First-principles data

Ga₂AlSb₃ (I4̄m2, tetragonal) ((001) plane strained biaxially by -3%) was studied in GW (G₀W₀@PBE), where its theoretical bandgap equals 1.11 eV. A 2D sheet of ScSbSe₃ was studied in PBEsol+SOC, where its orientationally averaged effective hole mass (harmonic average) equals 0.378 m0. Within PBE, CoNiGeSi (Pmc2₁, orthorhombic) (uniaxial strain ∥ [100]: +1.5%) is found to have a volume per atom of 12.8 Å^3/atom. GaAl11 (Amm2) was studied in PBE+D3(BJ) (remark: doubtful: it includes the strain energy of another functional's geometry), where its formation energy per atom equals 0.01 eV/atom. Within PBE, a 2D sheet of VSSe (under an in-plane biaxial strain of +0.5%) (remark: doubtful: the gap is so narrow that the bands may be crossed or inverted) is found to have a theoretical bandgap of 0.08 eV. MgVAsO₆ (Cm, monoclinic) (under 3 GPa pressure) was studied in optB88-vdW, where its orientationally averaged effective hole mass (harmonic average) equals 1.933 m0. Within PBE+D3(BJ), WMoSTe2Se (Pmn21) (+2.4% biaxial strain in the (010) plane) is found to have a maximum distance from Mo to its first-shell neighbors of 2.733 Å and an ε⊥ (normal to the (010) plane) of -1.052 %. Within MACE-MPA-0 (machine-learned potential), MgCdZnS₃ (P3m1, trigonal) is found to have a softest optical mode frequency at q = 0 (negative if unstable) of 58.85 cm⁻¹. Within PBEsol, CuInW2O8 (P2) (-1% uniaxial strain along [001]) is found to have a maximum distance from Cu to its first-shell neighbors of 2.370 Å. La₂RuAlO₆ (P4/mmm, tetragonal) (under 5 GPa pressure) was studied in PBEsol, where its volume per atom equals 11.2 Å^3/atom. Measurements on HgTe (zinc blende, F-43m) find a highest zone-centre phonon of 116 cm⁻¹ (film, 1.5 K, resonant Raman scattering). Within PET-MAD-S 1.6 (machine-learned potential), HgTe (P3221) (+1.5% biaxial strain in the (0001) plane) (remark: without LO-TO splitting) is found to have an ω_max(Γ) of 182 cm⁻¹. Within PBEsol, rock-salt InN (Fm-3m) (-2.25% biaxial strain in the (001) plane, other dimensions held) is found to have a mean nearest-neighbour (NN) spacing of 2.268 Å, a minimum first-shell coordination distance d_min of N of 2.268 Å and a maximum distance from N to its first-shell neighbors of 2.320 Å. ordered Mg₀.₇₅Zn₀.₂₅O (P3m1, trigonal) was studied in rigid-ion Morse (force field), where its polycrystalline shear modulus in the Voigt-Reuss-Hill approximation equals 32.88 GPa, its isotropic Young's modulus in the Voigt–Reuss–Hill (VRH) scheme equals 90.88 GPa, its C11 equals 176.6 GPa, its C12 equals 120.7 GPa, its C13 equals 94.49 GPa and its C33 equals 182.7 GPa. TaRuIrCo (Pmmm, orthorhombic) (uniaxial strain ∥ [100]: -0.8%) was studied in WC, where its density of states within about 0.2 eV of the Fermi energy equals 0.913 states/eV per atom and its ⟨vF⟩ equals 3.740 10⁵ m/s. In experiments on Ir (Fm-3m), the bulk modulus is 371 GPa (polycrystal, 298 K). fcc Ir (Fm-3m) was studied in PET-MAD-S 1.6 (machine-learned potential), where its compression modulus equals 273 GPa. Within LDA, Cu3S2Se (P-6m2) is found to have a density of states within about 0.4 eV of the Fermi energy of 0.299 states/eV per atom.